Calculated properties

RbCuMgF4 (space group P4/mmm) by SevenNet-0 (machine-learned potential) (remark: doubtful: the cell is unstable against strain in DFT) → C11 92.50 GPa, C12 47.58 GPa, C13 2.90 GPa, C33 57.03 GPa, C44 -14.76 GPa
bütschliite C2CaK2O6, biaxially strained by +3% in the (0001) plane by MACE-MPA-0 (machine-learned potential) → atomic volume 15.0 Å^3/atom [observed: unstrained C2CaK2O6 (R-3m): volume 13.83 Å³/atom (diffraction)]
rhombohedral ordered In0.25Ga0.75P (space group No. 160), +2.4% [1-100] uniaxial strain by PBE → hole eff. mass (directional harmonic avg.) 0.187 m_e, strain-induced change in total energy 4.222 meV/atom, stress along the uniaxial loading direction (positive for tension) 2.656 GPa
PtPd2 (space group Cmcm) by SevenNet-l3i5 (machine-learned potential) → heat of formation -0.04 eV/atom
monoclinic Ag2CuSn (space group No. 11), biaxially strained by +3% in the (001) plane by PET-MAD-S 1.6 (machine-learned potential) → strain-induced change in total energy 5.445 meV/atom, mean in-plane stress σ∥ (positive = tensile) 1.688 GPa
fluorite-type tin dioxide by PBE → atomic volume 11.7 Å^3/atom [observed: SnO2 (P42/mnm): volume 11.91 Å³/atom (diffraction)]
LaPd2 (space group P6/mmm), +2% biaxial strain in the (0001) plane, other dimensions held by PBEsol+SOC → near-Fermi-level density of states (DOS, window half-width ≈ 0.2 eV) 0.607 states/eV per atom, ⟨vF⟩ 4.146 10⁵ m/s
orthorhombic GePbSSe (space group No. 25) by PET-OMat-S (machine-learned potential) (remark: without LO-TO splitting) → maximum zone-center phonon frequency (no LO-TO splitting) 228 cm-1